formula	space group	system	theory	remark	result	experiment
tantalum tungsten carbide (TaWC2)	P4/mmm	(100) in-plane biaxial strain of +3.6%	CHGNet 0.3.0 (machine-learned potential)	-	cell volume per atom 11 Å³/atom	-
lithium phosphide	Fm-3m	-	PW91	-	cell volume per atom 13 Å³/atom	Li3P (P63/mmc): volume = 14.63 Å³/atom (167 K, diffraction)
intermetallic PdAuSn6Bi2	P2	-	r2SCAN meta-GGA	doubtful	density of states N(E) averaged over approximately E_F ± 0.2 eV 0.361 states/eV per atom	-
lead strontium zirconium oxide (PbSrZr2O6)	Fm-3m	-	DFT (PBEsol)	-	mass density 6.729 g/cm^3; average nearest-neighbor distance ⟨d_NN⟩ 2.239 Å; lattice constant a 8.271 Å; average of the 6 shortest interatomic distances from the Zr site 2.068 Å	-
intermetallic Mn2Ag4GaPb	R-3m	-	PET-OMat-S (machine-learned potential)	-	cell volume per atom 18 Å³/atom	-
Mo3Fe3N	Fd-3m	-	r2SCAN+rVV10	not the ground state	calculated bandgap energy 0.0 eV	-
AuScAg2	Fm-3m	-	DFT (PBEsol)	-	cell volume per atom 17 Å³/atom	-
rutile TiO2	P42/mnm	-	PBE+D3(BJ)	-	calculated lowest direct band-gap energy E_dir 1.868 eV	smallest direct gap = 3.2 eV (rutile)
Pd4GeSi3	Pm	-	SCAN	doubtful: it includes the strain energy of another functional's geometry	formation enthalpy -0.6 eV/atom	-
CrZrCN	P4/mmm	-	MACE-MPA-0 (machine-learned potential)	-	cell volume per atom 11 Å³/atom	-
intermetallic Hf4PtZn	C2/m	at the lattice parameters of Hf4PtCd	WC	-	density of states N(E) averaged over approximately E_F ± 0.2 eV 0.655 states/eV per atom	-
ordered Mg0.5Zn0.5O	P-6m2	-	GW (G0W0@PBE)	-	calculated bandgap energy 3.0 eV	Mg0.5Zn0.5O (alloy): band gap = 4.5 eV (film)
titanium vanadium oxide (TiVO4)	I-4m2	-	DFT (PBE)	-	mass density 3.970 g/cm^3; average nearest-neighbor distance ⟨d_NN⟩ 1.929 Å; lattice constant a 3.772 Å; c-axis length 9.575 Å; average of the 6 shortest interatomic distances from the V site 1.932 Å	-
ordered Cu3Sn0.5Si0.5	Pmm2	-	DFT (PBE)	-	density of states N(E) averaged over approximately E_F ± 0.2 eV 0.243 states/eV per atom	-
zinc metagermanate ilmenite	-	+2% uniaxial strain parallel to [1-100]	PET-OMat-S (machine-learned potential)	-	cell volume per atom 10 Å³/atom	-
intermetallic Pt3Hg	Pm-3m	(111) in-plane biaxial strain of +0.8%	PET-OMAD-S (machine-learned potential)	-	cell volume per atom 16 Å³/atom	-
yttrium dicarbide	P6/mmm	-	rSCAN	-	density of states N(E) averaged over approximately E_F ± 0.2 eV 0.422 states/eV per atom	-
ScMnCo	Imma	-	r2SCAN meta-GGA	not the ground state; doubtful: it includes the strain energy of another functional's geometry	formation enthalpy -0.1 eV/atom	-
ordered Sn0.5Ge0.5	Pmma	-	r2SCAN meta-GGA	-	θ_D from elastic constants 265.1 K	-
Sc2Al3BN6	P3m1	-	revPBE	-	average electron effective mass 2.02 m_0	-
NiAs-type nickel bismuthide	-	-2% uniaxial strain parallel to [0001]	r2SCAN+SOC	-	density of states N(E) averaged over approximately E_F ± 0.2 eV 0.664 states/eV per atom; avg. Fermi velocity v_F 5.404 10⁵ m/s; strain energy 2.108 meV/atom; uniaxial stress (+ tensile, − compressive) -1.822 GPa	-
ordered TiGe0.25Si1.75	C2	-1.2% uniaxial strain parallel to [001]	PET-OMat-S (machine-learned potential)	-	strain energy 2.113 meV/atom; uniaxial stress (+ tensile, − compressive) -4.087 GPa	-
BiSbSe3	-	sheet, +2% biaxial strain in its plane	DFT (PBE)	-	strain energy 5.671 meV/atom; mean normal membrane stress (tension positive) 1.582 N/m	-
CuSbF2Br2	P4mm	-	PBE+D3(BJ)	-	cell volume per atom 20 Å³/atom	-
Ca2SnPbO6	Fm-3m	-	r2SCAN meta-GGA	-	average electron effective mass 0.16 m_0	-
ZnBi2SnO6	R3	-	DFT (PBEsol)	-	stiffness matrix element C13 53.30 GPa; stiffness matrix element C33 127.5 GPa; stiffness matrix element C44 31.47 GPa; Voigt-Reuss-Hill Poisson ratio ν_VRH 0.362; polycrystalline P-wave velocity 4.093 km/s; polycrystalline transverse sound velocity 1.906 km/s	-
ordered CdSe0.4Te0.6	R3m	sheared by +2.25% between the [1-100] and [11-20] axes	bond-order (force field)	-	strain energy 0.874 meV/atom; shear stress component 0.399 GPa	-
Al6P5As	P3m1	(0001) in-plane biaxial strain of -1%	r2SCAN meta-GGA	-	calculated bandgap energy 1.5 eV	-
GeSi3C3Sn	P3m1	-1.6% uniaxial strain parallel to [11-20]	PBE+D3(BJ)	-	cell volume per atom 14 Å³/atom	-
vanadium tantalum niobium carbide (V3TaNb2C6)	P-6	sheared by +2.4% between the [11-20] and [1-100] axes	DFT (PBEsol)	-	density of states N(E) averaged over approximately E_F ± 0.4 eV 0.528 states/eV per atom; strain energy 1.230 meV/atom; shear stress component 1.512 GPa	-
yttrium scandium gallium nitride (YSc2GaN4)	C2/m	-	DFT-LDA	-	cell volume per atom 11 Å³/atom	-
cubic SrTiO3	Pm-3m	+0.5% uniaxial strain along [111]	DFT (PBEsol)	-	cell volume per atom 12 Å³/atom	unstrained SrTiO3 (Pm-3m): volume = 11.85 Å³/atom (diffraction)